Simulation summary

compound; symmetry; system; measured; method; remark; calculated band-gap energy [eV]
Hf2ZrRuN4 (hafnium zirconium ruthenium nitride); No. 47; +1.6% biaxial strain in (001), no Poisson relaxation; -; revTPSS; -; 0.0
Ga2AlSbAs2; No. 6; -; -; HSE06+D3(BJ); -; 1.0
Pd2SiGe; P21; -3% uniaxial strain along [010]; -; r²SCAN; doubtful: it relaxed to a cell whose proportions differ from the given one's by over 8%; 0.0
ordered In0.5Ga0.5N; No. 115; -; In0.5Ga0.5N (alloy, wurtzite, P63mc): band gap 1.75 eV (film, 295 K, optical absorption); GGA-PBEsol; -; 0.3
Cs2RbI3 (cesium rubidium iodide); No. 139; -; -; HSE06@PBE; -; 4.7
YSi2TaO8; No. 119; under uniaxial strain of +2% in the [100] direction, other dimensions fixed; -; HSE06@PBE; -; 5.2
Na2FeCoAs2 (sodium iron cobalt arsenide); No. 115; -; -; GGA-PBE; -; 0.0
Zn3SSe2; I-4m2; -2% uniaxial strain along [001]; -; GGA-PBE; -; 1.6
ordered In0.4Ga0.4Al0.2P; No. 8; -; -; LAK; -; 2.2
MoNi2Sn intermetallic; No. 225; +1.5% (001) biaxial strain; -; DFT-LDA; -; 0.0
PbH2GeO4; I-42d; -; -; vdW-DF-cx; -; 3.9
Ti5MoC6 (titanium molybdenum carbide); No. 12; -; -; GGA-PBE; -; 0.0
Ag2S (silver sulfide); No. 225; -; Ag2S (P21/c): band gap 1.1 eV (approximate value); AM05; -; 0.0
ordered Ge0.5Si0.5C; No. 160; under 4 GPa pressure; -; PBE+D3(BJ); -; 0.0
Ag2HfMoF12 (silver hafnium molybdenum fluoride); No. 65; under uniaxial strain of +2% in the [010] direction, other dimensions fixed; -; PBE0; doubtful: the step to a band edge, which was taken from another method's bands, may not hold here; 1.5
Ir4GeSi3; Pm; -; -; LAK; -; 0.0
rock-salt PbTe; -; -; band gap 0.32 eV (rock salt, 300 K, earlier experiment); GW (G0W0@PBE); -; 1.1
Cd2SeTe; P3m1; -; -; HSE; -; 1.0
TeGeO4; No. 65; -; -; GGA-PBEsol; -; 0.4
HfFe intermetallic; No. 187; -; -; GGA-PBE; -; 0.0
ordered Zr1.5Ti0.5N; No. 6; -; -; DFT-LDA; -; 0.0
Mg2SSe; P3m1; -; -; PW91; -; 2.9
Ge7C; No. 38; -; -; MS2; -; 0.0
PbLaAl2O6 (lead lanthanum aluminum oxide); No. 155; -; -; AM05; -; 0.0